Simulation summary

HSE06 hybrid DFT predicts that K₂AlF₅ in P4/mmm, #123 has a bulk modulus in HSE06 of 28 GPa, a shear modulus in HSE06 of 15 GPa and a Young's modulus in HSE06 of 39 GPa.
HSE06 hybrid DFT predicts that K₂Te₅ in C2/m, #12 has a bulk modulus in HSE06 of 15 GPa, a shear modulus in HSE06 of 7 GPa and a Young's modulus in HSE06 of 18 GPa.
HSE06 hybrid DFT gives Sr₂AlSbO₆ in Fm3̄m, #225 a bulk modulus in HSE06 of 177 GPa, a shear modulus in HSE06 of 116 GPa and a Young's modulus in HSE06 of 285 GPa.
HSE06 hybrid DFT gives LiTaN₂ in P3m1, #156 a bulk modulus in HSE06 of 152 GPa, a shear modulus in HSE06 of 50 GPa and a Young's modulus in HSE06 of 134 GPa.
Experimentally, AgGaO2 (R-3m) has a bulk modulus of 169 GPa (3-layer polytype, powder, synchrotron XRD to 9.7 GPa). HSE06 hybrid DFT predicts that α-AgGaO₂ has a bulk modulus in HSE06 of 156 GPa, a shear modulus in HSE06 of 49 GPa and a Young's modulus in HSE06 of 132 GPa.
HSE06 hybrid DFT gives SrPdF₄ in I4/mcm, #140 a bulk modulus in HSE06 of 67 GPa, a shear modulus in HSE06 of 26 GPa and a Young's modulus in HSE06 of 69 GPa.
HSE06 hybrid DFT gives AgCuS in Cmcm, #63 (remark: relaxed again to a volume 8% larger than its try's) a bulk modulus in HSE06 of 41 GPa, a shear modulus in HSE06 of 15 GPa and a Young's modulus in HSE06 of 39 GPa.
HSE06 hybrid DFT predicts that NiHfS₂ in Pnma, #62 has a bulk modulus in HSE06 of 104 GPa, a shear modulus in HSE06 of 59 GPa and a Young's modulus in HSE06 of 148 GPa.
HSE06 hybrid DFT predicts that half-Heusler LiMgP in F-43m has a bulk modulus in HSE06 of 58 GPa, a shear modulus in HSE06 of 46 GPa and a Young's modulus in HSE06 of 109 GPa.
HSE06 hybrid DFT predicts that BaNiC2 in P4/nmm has a bulk modulus in HSE06 of 59 GPa, a shear modulus in HSE06 of 22 GPa and a Young's modulus in HSE06 of 59 GPa.
HSE06 hybrid DFT gives KBS₂ in C2/c, #15 a bulk modulus in HSE06 of 22 GPa, a shear modulus in HSE06 of 11 GPa and a Young's modulus in HSE06 of 29 GPa.
HSE06 hybrid DFT gives KLaO₂ in R3̄m, #166 a bulk modulus in HSE06 of 71 GPa, a shear modulus in HSE06 of 39 GPa and a Young's modulus in HSE06 of 98 GPa.